First-principles data

MnP-type NiSi, -1% biaxial strain in the (001) plane by r2SCAN meta-GGA => V/N 11.8 Å³ per atom [lab value: unstrained NiSi (Pnma): volume 12.09 Å³/atom (diffraction)]
Mo3ReS5Se3 (Pm), -1% uniaxial strain along [010] by GFN1-xTB (tight binding) (remark: doubtful: it relaxed to a cell whose proportions differ from the given one's by over 8%) => V/N 18.4 Å³ per atom
ordered Mg0.6Zn0.4O (R-3m, #166) by MACE-MPA-0 (machine-learned potential) => V/N 9.9 Å³ per atom
VO2 (I4/m) by DFT (PBE) => V/N 12.2 Å³ per atom [lab value: VO2 (P21/c): volume 9.84 Å³/atom (diffraction)]
RbO (Fm-3m, #225) by DFT (PBEsol) => V/N 21.8 Å³ per atom
alpha-Sn by DFT-LDA => V/N 33.0 Å³ per atom [lab value: volume 34.19 Å³/atom (diffraction)]
Sc2InHf2N5 (R-3m, #166), -1% uniaxial strain along [11-20] by DFT (PBE) => V/N 13.0 Å³ per atom
Cd3ZnPbSeTe4 (C222, #21) by PET-OMat-S (machine-learned potential) => V/N 35.8 Å³ per atom
MnPd2Sb (P4/mmm, #123), spins alternating (001) planes by DFT (PBE) => V/N 16.6 Å³ per atom [lab value: MnPd2Sb (Fm-3m): volume 16.48 Å³/atom (diffraction)]
IrCo2Ni (Pmm2, #25) by DFT (PBE) => V/N 12.0 Å³ per atom
V3Fe3Co2 (P-4m2, #115), +1% biaxial strain in the (001) plane by MACE-MPA-0 (machine-learned potential) => V/N 12.0 Å³ per atom
ordered CdS0.25Se0.25Te0.5 (P3m1, #156), -0.75% biaxial strain in the (0001) plane by Stillinger-Weber (force field) => V/N 29.6 Å³ per atom
V3O4 (Fd-3m), +1.2% biaxial strain in the (001) plane by MS2 (remark: doubtful: the cell isn't fully relaxed) => V/N 10.9 Å³ per atom
B2 NaCl by PET-MAD-S 1.6 (machine-learned potential) => V/N 20.6 Å³ per atom [lab value: NaCl (Fm-3m): volume 22.19 Å³/atom (diffraction)]
ZrTa6C7 (R-3m), at 16 GPa by DFT (PBEsol) => V/N 10.7 Å³ per atom
BaSrTi2O6 (P4mm), +3% biaxial strain in the (001) plane by CHGNet 0.3.0 (machine-learned potential) => V/N 13.2 Å³ per atom